Simulation summary

compound & space group & system & theory & result & lab value \\
\hline
tetragonal BaSrZrSnO$_{6}$ & P4$_{2}$/m, tetragonal & - & GGA-PBEsol & density 6.342 g/cm³; mean distance to the nearest neighbour 2.193 Å; lattice constant a 5.795 Å; lattice constant c 8.279 Å; mean distance from the Sn site to its 6 nearest neighbours 2.064 Å & - \\
cubic Cr$_{3}$CuAl$_{2}$C & Fd$\bar{3}$m, cubic & - & GGA-PBE & net magnetic moment 0.50 μB/atom & - \\
hexagonal In$_{2}$GaAlO$_{6}$ & P$\bar{6}$m2, hexagonal & - & DFT-LDA & hole mass (harmonic mean over directions) 1.832 m_e & - \\
tetragonal PtAl$_{2}$ & I4/mmm, tetragonal & -1% equibiaxial strain in (001) & DFT-LDA & density of states within about 0.2 eV of the Fermi level 0.237 states/eV per atom; mean Fermi velocity 9.734 10⁵ m/s & - \\
Ge2Si5C & Pmm2 & - & GFN1-xTB (tight binding) & volume 19.7 Å³/atom & - \\
α-Si3N4 & P31c & -0.8% uniaxial strain along [0001] & PBE0@PBE & computed smallest direct gap 6.791 eV & unstrained Si3N4 (P31c): optical gap 5.6 eV (powder, diffuse reflectance edge) \\
tetragonal ordered RuGe$_{0.5}$Si$_{0.5}$ & P4/mmm, tetragonal & - & SevenNet-l3i5 (machine-learned potential) & formation energy -0.42 eV/atom & - \\
FeB-type HfSi & Pnma, orthorhombic & - & RPBE & computed band gap 0.00 eV & - \\
FeCo2Pd & P-6m2 & - & EAM (force field) & shear modulus (Hill average) 50.05 GPa; Young's modulus (Hill average) 136.0 GPa; elastic constant C11 231.8 GPa; elastic constant C12 150.0 GPa; elastic constant C13 103.9 GPa; elastic constant C33 260.9 GPa & - \\
tetragonal CsSnClI$_{2}$ & P4/mmm, tetragonal & under 4 GPa & GGA-PBE & change in volume -14.67 % & - \\
MgO & - & +2.4% equibiaxial strain in (001) & SCAN & energy relative to the unstrained cell 9.869 meV/atom; mean in-plane stress, positive in tension 7.117 GPa & - \\
cubic Mn$_{3}$ZnN & Pm$\bar{3}$m, cubic & -3% equibiaxial strain in (001), other strain components zero & GGA-PBEsol & net magnetic moment 0.71 μB/atom & - \\